Compound, Symmetry, Method, Remark, Result, expt.
MoO, C2/m, DFT (r2SCAN), -, largest atomic moment 0.28 μB; magnetisation 0.00 T; lead of parallel spins over the best other order -11 meV per magnetic atom, -
SrCu2Ni2F12, Pn-3, r2SCAN+U, -, largest atomic moment 1.62 μB; magnetisation 0.00 T; lead of parallel spins over the best other order -192 meV per magnetic atom, -
CoMn4Ge, Cmmm, DFT (r2SCAN), -, largest atomic moment 3.61 μB; magnetisation 0.00 T; size of the spin polarisation at Fermi level 0.00 %; lead of parallel spins over the best other order -109 meV per magnetic atom, -
FeTe, P2/c, DFT (r2SCAN), -, largest atomic moment 3.18 μB; magnetisation 0.00 T; size of the spin polarisation at Fermi level 0.00 %; lead of parallel spins over the best other order -115.6 meV per magnetic atom, FeTe (P4/nmm): ordered moment = 2 μB (for Fe)
CoMn2S3, P-4m2, r2SCAN+rVV10, -, largest atomic moment 4.07 μB; magnetisation 0.00 T; lead of parallel spins over the best other order -215 meV per magnetic atom, -
WFeB, Pnma, DFT (r2SCAN), -, largest atomic moment 1.99 μB; magnetisation 0.00 T; size of the spin polarisation at Fermi level 0.00 %; lead of parallel spins over the best other order -64 meV per magnetic atom, "ordered moment = 0.8 μB (for Fe, 8 K, neutron powder diffraction)"
Cu3ZnO4, P2/c, DFT (r2SCAN), -, largest atomic moment 0.57 μB; magnetisation 0.00 T; lead of parallel spins over the best other order -46 meV per magnetic atom, -
NiYBaO4, P-1, r2SCAN+U, the magnetic order is undecided, largest atomic moment 1.49 μB; magnetisation 0.13 T; lead of parallel spins over the best other order 0.0 meV per magnetic atom, -